When MgSe (zincblende, F-43m) is measured, the band gap is 4.0 eV. SOGGA11-X predicts that wurtzite magnesium selenide has a theoretical E_g of 5.5 eV. r²SCAN predicts that RhAsSe in P213 has a theoretical E_g of 1.1 eV. HSE gives Ru3Ni3Ge2Si in P-62m a theoretical E_g of 0.0 eV. B3PW91 predicts that Ga2AlP2As in I-4m2 (at 4 GPa) has a theoretical E_g of 2.5 eV. When unstrained ZnTe (F-43m) is measured, the band gap is 2.26 eV (bulk). DD-RSH-CAM predicts that zinc-blende ZnTe (-1.2% uniaxial strain along [001]) has a theoretical E_g of 2.4 eV. GGA-PBEsol predicts that Sc3Zn2Sn in P4/mmm has a theoretical E_g of 0.0 eV. GGA-PBEsol predicts that Cs2PbBr4 in C2/m (+2% biaxial strain in the (010) plane, other dimensions held) has a theoretical E_g of 2.8 eV. HSE predicts that MnSeF in P3m1 (+1.5% shear strain between [11-20] and [1-100]) has a theoretical E_g of 0.0 eV. SOGGA gives WPt2Ni in Pmmm a theoretical E_g of 0.0 eV. RS-DDH gives CdInAlSe4 in I-4 (on the lattice of MgInAlSe4) a theoretical E_g of 2.5 eV. evGW@r2SCAN predicts that SrCaTi2F10 in C2 has a theoretical E_g of 7.3 eV. HLE17 predicts that InGa7Se6S2 in P3m1 (+2% uniaxial strain along [11-20]) has a theoretical E_g of 1.3 eV. PBEsol+DMFT gives Co3CuAl2 in P4mm a theoretical E_g of 0.0 eV. HSE predicts that CuAl3 in P-3m1 has a theoretical E_g of 0.0 eV. LAK predicts that NaLi2SeCl in I4mm has a theoretical E_g of 2.9 eV. r2SCAN+D3(BJ)-ATM+SOC gives TaTiMo2 in C2/m (on the lattice of TaWMo2) a theoretical E_g of 0.0 eV. WC gives CoNi2In2 in P3m1 a theoretical E_g of 0.0 eV. Experiment gives Au2Al (phase not stated) a band gap of 0 eV (metallic, no gap). HISS gives Au2Al in Fm-3m a theoretical E_g of 0.0 eV. HSE predicts that NaScRuH6 in F-43m (on the lattice of NaYRuH6) has a theoretical E_g of 3.6 eV. HSE predicts that HfIr2Cu in I4/mmm has a theoretical E_g of 0.0 eV. HSE predicts that InAlO3 in R3m (+1% uniaxial strain along [11-20]) has a theoretical E_g of 3.9 eV. WC predicts that MgZr3As in Pm-3m has a theoretical E_g of 0.0 eV. HSE gives B2NP in P3m1 (-1.5% biaxial strain in the (11-20) plane) a theoretical E_g of 1.0 eV. As measured, unstrained CaO (Fm-3m) has a band gap of 7.0 eV. DFT-LDA predicts that rock-salt burnt lime (+1% biaxial strain in the (110) plane) has a theoretical E_g of 3.5 eV. r2SCAN+rVV10 predicts that LaRu2GeSi in I4mm (on the lattice of LaCo2GeSi) has a theoretical E_g of 0.0 eV. HSE gives Ga4Se3S5 in P1 (+1.2% biaxial strain in the (001) plane) a theoretical E_g of 1.9 eV. HSEsol+SOC gives La6FeRuBi2 in R3m a theoretical E_g of 0.0 eV. DD-RSH-CAM predicts that Cd2HfO4 in Cmmm has a theoretical E_g of 3.9 eV. HISS gives MgGa2SiN4 in I-42m a theoretical E_g of 5.1 eV. r2SCAN+rVV10 predicts that RbLi2InBr5Cl in P1 has a theoretical E_g of 3.5 eV. r²SCAN gives Ti3AlCN MAX phase in P-3m1 a theoretical E_g of 0.0 eV. HSE predicts that Ge6Se5Te in C2/m has a theoretical E_g of 0.3 eV.